Calculated properties

Compound	Symmetry	System	Method	Result	expt.
Al-Sn compound AlSn	P-6m2	-	MS-PBEl	density of states N(E) averaged over approximately EF ± 0.2 eV 0.525 states/eV per atom	-
Co-Ni compound CoNi3	P-6m2	-	r2SCAN+rVV10	density of states N(E) averaged over approximately EF ± 0.2 eV 1.141 states/eV per atom; average band velocity magnitude at EF 3.070 10⁵ m/s; spin polarisation of the electronic states near the Fermi level -75.88 %; maximum site-projected spin moment 1.988 μB	CoNi3 (alloy, Fm-3m): ordered moment 1.9 μB (for Co, neutron diffuse scattering)
niobium tantalum vanadium germanide (Nb2TaVGe2)	Immm	constrained to the Zr2TaVGe2 lattice	r2SCAN+SOC	density of states N(E) averaged over approximately EF ± 0.2 eV 0.635 states/eV per atom	-
HgSn4S2Te3	I4/mmm	-	r2SCAN+SOC	density of states N(E) averaged over approximately EF ± 0.2 eV 0.292 states/eV per atom	-